- LiSi5BO12 (Cc): r²SCAN density 1.58 g/cm³, energy above competing phases 72 meV/atom, cohesive energy 6.29 eV/atom
- CaNbN2 (#166): PBE formation energy -1.16 eV per atom
- NaAs4O6Br (#160): HSE06 calculated least direct gap 4.60 eV
- L12 Pt3Pb, (111) surface plane: PET-MAD transition-state energy for splitting H2S by a learned potential, which relaxed the structures -0.63 eV, adsorption energy of whole H2S by a learned potential, which relaxed the structures -0.66 eV, energy of H2S's fragments side by side by a learned potential, which relaxed the structures -0.98 eV
- Er2Se2S (#71): r2SCAN+rVV10 (remark: 4f moments left out) magnetic moment 0.00 μB per atom
- SrRhGa (#129): r2SCAN+rVV10 magnetic moment 0.00 μB per atom
- MgGa2Se4 (#121), (101) surface plane: HSE06, with the vacuum from r2SCAN+rVV10 ionisation energy by HSE06 at the most stable face 6.77 eV, electron affinity by HSE06 4.56 eV
- CsIF6 (#148): vdW-DF-cx formation energy -2.04 eV per atom
- AgPb2Se6 (#140): r2SCAN+rVV10 magnetic moment 0.00 μB per atom
- Pb2BiF7 (#44): PBEsol calculated band gap 4.30 eV
- Rb3TlNb4N8 (#19), substitutional Zr on the Nb site (Zr_Nb): the study of a defect (r2SCAN, along one configuration coordinate) defect's Huang-Rhys factor 8.2
- Ba5Nb2O10 (P1): r²SCAN magnetic moment 0.00 μB per atom
- CeTh2O6 (#139): r²SCAN density 9.07 g/cm³, energy above competing phases 7 meV/atom, cohesive energy 7.68 eV/atom
- Ba5LaBi3 (#69), (010) surface plane: PBE surface energy 0.33 J/m²
- Bi2ZrO4Cl2 (I4/mmm): optB86b-vdW volume 16.2 Å³ per atom
- LiCrS2 (#164): r2SCAN+rVV10 volume 15.5 Å³ per atom; vs experiment: volume 15.57 Å³/atom (diffraction)
- SrIF (#166): r²SCAN volume 30.4 Å³ per atom
- GaN: GaN with 2 C and 1 Si added, and 1 Ga and 1 N removed, in charge state +2, structure 7e5a46: our DFT code (PBEsol) energy from the start -1.32 eV
- Li-doped CuInSe2 (10^15.7 cm⁻³) grown at 450 °C with an anion share of 0.8 and a Cu share of 0.5: VASP (PBEsol with hybrid band edges) log10 of the holes per cm³ 16.14, acceptor level 0.0386 eV, log10 of the compensating charge per cm³ 19.39, supersaturation -0.865 eV
- simulated GeF2I2: VASP (PBE-MBD) lattice energy 51.6 kJ/mol
- Si: silicon with 1 C, 2 O and 2 H added, structure 85989d: our DFT code (PBEsol) energy from the start -5.56 eV
- cubic perovskite TlMgF3: HSE06 with spin-orbit coupling calculated band gap 5.02 eV
- KLiIr4B4 (#123): PBE magnetic moment 0.00 μB per atom
- ScBeAlC2 (#10): r²SCAN density 3.36 g/cm³, energy above competing phases 31 meV/atom, cohesive energy 5.84 eV/atom
- 1:1:1 Cl/F/H-terminated 3C-SiC(111) (Si face, +2.5% strain): our DFT code (LDA) (remark: counted from the hydrogen-terminated face) added surface stress 0.0181 N/m
- AcCuSi3 (#107), (100) surface plane: r²SCAN surface energy 0.78 J/m²
- W3ReGeAs5 (Cm): r²SCAN formation energy -0.10 eV per atom
- Gd3O4Cl (R-3m): r²SCAN density 7.17 g/cm³, cohesive energy 6.64 eV/atom
- cubic perovskite ScRh3B: r²SCAN volume 13.7 Å³ per atom; vs experiment: volume 13.56 Å³/atom (diffraction)
- SnS grown at 700 °C (anion share 1) with Na at a doping level of 10^19.63 cm⁻³: our DFT code (r2SCAN) log10 of the holes per cm³ 20.42, log10 of the compensating charge per cm³ 15.35, log10 of the solubility per cm³ 20.73, supersaturation -0.343 eV
- CsTh2ZrAs4 (#166): r²SCAN density 7.01 g/cm³, cohesive energy 4.98 eV/atom, states at Fermi level 0.35 per eV per atom
- La2OsRhGe2 (P-4m2): r²SCAN volume 22.1 Å³ per atom